Q: What does DFT-LDA give for cubic BaHF [F-43m, no. 216] (remark: doubtful)?
A: The me* is 1.58 m0.

Task: estimate the PBE+U result for orthorhombic Ag2MnO3 [Cmc21, no. 36].
Answer: E_f -0.87 eV/atom

Q: What does GGA-PBE give for TiNBr [Cmmm] (at 6 GPa)?
A: The atomic volume is 15.6 A^3/atom.
When TiNBr (Pmmn) at ambient pressure is measured, the volume is 18.26 Å³/atom (diffraction).

Task: estimate the WC result for tetragonal BaSnO2S [P4/mmm, no. 123] (at 10 GPa).
Answer: density of states at the Fermi energy 0.080 states/eV per atom

Task: estimate the GGA-PBEsol result for Al4Sb3P [P-43m] (-2% biaxial strain in the (001) plane).
Answer: atomic volume 26.3 A^3/atom

Task: estimate the MACE-MPA-0 (machine-learned potential) result for cubic BaZrO3 [Pm-3m] (+4.5% biaxial strain in the (001) plane) (remark: without LO-TO splitting).
Answer: highest-frequency Γ mode without LO–TO splitting 505 cm-1
When unstrained BaZrO3 (cubic perovskite, Pm-3m) is measured, the highest zone-centre phonon is 516 cm⁻¹ (single crystal, infrared reflectivity with Kramers-Kronig analysis).

Task: estimate the MACE-MPA-0 (machine-learned potential) result for ReO3 [P6322] (+3% biaxial strain in the (0001) plane) (remark: without LO-TO splitting).
Answer: highest-frequency Γ mode without LO–TO splitting 801 cm-1

Q: What does MS2 give for trigonal HfTiNbN3 [P-3m1, no. 164] (P-3m1 order with 0% unlike pairs) (remark: doubtful: it includes the strain energy of another functional's geometry)?
A: The ΔE relative to the P3m1 configuration is 13.11 meV atom⁻¹.

Task: estimate the GGA-PBEsol result for orthorhombic Nb2ZrMoO8 [Pmm2, no. 25] (-3% uniaxial strain along [010]).
Answer: largest O–ligand distance in the first coordination shell 2.637 Å and mean transverse strain ε_trans 0.946 %

Q: What does PBE+D3(BJ) give for tetragonal Sr2CuO2I2 [I4/mmm, no. 139] (-1.6% uniaxial strain along [110]) (remark: doubtful)?
A: The electronic DOS in a window of about ±0.2 eV centered on the Fermi energy is 0.142 states/eV per atom.

Task: estimate the r2SCAN+D3(BJ) result for ilmenite LiNbO3 (+1.2% biaxial strain in the (0001) plane).
Answer: calculated band gap 4.38 eV
Experimentally, unstrained LiNbO3 (R3c) has an optical gap of 3.72 eV (single crystal, nominally pure, congruent composition (Li-deficient), optical transmission edge).

Task: estimate the GGA-PBE result for FeIn2 [Fmmm].
Answer: mass density 8.004 g cm⁻³, nearest-neighbor distance averaged over all atoms 2.755 Å, unit-cell edge length a 5.373 Å, lattice constant b 9.350 Å, c lattice constant 9.432 Å and average distance from the In site to its 15 nearest neighbors 3.243 Å

Q: What does PET-MAD-S 1.6 (machine-learned potential) give for Ni3S2 [R32] (+1.2% biaxial strain in the (11-20) plane)?
A: The strain energy per atom is 2.493 meV atom⁻¹ and the average of the two in-plane principal stresses (tension taken as positive) is 2.427 GPa.

Task: estimate the rev-vdW-DF2 result for monoclinic ScSbSeTe2 [Cm, no. 8] (remark: doubtful: it includes the strain energy of another functional's geometry).
Answer: E_f -0.74 eV/atom

Task: estimate the r²SCAN result for triclinic Y2CoGe2O8 [P1, no. 1].
Answer: highest spin moment of any atom 2.640 Bohr magnetons

Q: What does GW (G₀W₀@PBE) give for cubic perovskite SrTiO3 (-1.5% uniaxial strain along [111])?
A: The calculated band gap is 3.16 eV.
In experiments on unstrained SrTiO3 (cubic perovskite, Pm-3m), the band gap is 3.2 eV.

Q: What does optB88-vdW give for Ruddlesden-Popper Sr2TiO4 [I4/mmm] (remark: doubtful: the result may have an error that comes from the set-up or the analysis)?
A: The lowest Γ-point phonon frequency excluding acoustic modes (imaginary reported as negative) is -107.5 cm-1.

Task: estimate the DFT-LDA result for a sheet of ScTeCl (+3.6% uniaxial strain in its plane, at right angles to a shortest lattice vector).
Answer: conduction band minimum below the vacuum level 5.08 eV

Q: What does GGA-PBEsol give for monoclinic HfZrO4 [Pc, no. 7] (+2% biaxial strain in the (100) plane, other dimensions held)?
A: The hole eff. mass (directional harmonic avg.) is 2.507 m0, the strain energy per atom is 13.14 meV atom⁻¹ and the average of the two in-plane principal stresses (tension taken as positive) is 8.874 GPa.

Task: estimate the HSE06@PBE result for orthorhombic Al4PAs2Sb [Pmm2, no. 25] (+3% biaxial strain in the (001) plane).
Answer: calculated band gap 1.45 eV

Q: What does GGA-PBEsol give for monoclinic Mg2Cd2SeTe3 [Cm, no. 8] (-1.6% uniaxial strain along [001])?
A: The strain energy per atom is 0.969 meV atom⁻¹ and the uniaxial tensile stress (negative in compression) is -0.553 GPa.

Q: What does GGA-PBEsol give for orthorhombic RbNbSe3 [Amm2, no. 38]?
A: The E_f is -0.80 eV/atom.

Task: estimate the PBE+D3(BJ) result for hexagonal ReSTe [P63mc, no. 186].
Answer: electronic DOS in a window of about ±0.2 eV centered on the Fermi energy 0.776 states/eV per atom, GH 34.01 GPa, Young's modulus E in the Hill approximation 85.51 GPa, elastic tensor component C11 143.8 GPa, elastic tensor component C12 27.74 GPa and elastic tensor component C13 35.10 GPa

Q: What does GGA-PBEsol give for rhombohedral KO3Br [R3m, no. 160]?
A: The hole eff. mass (directional harmonic avg.) is 1.888 m0.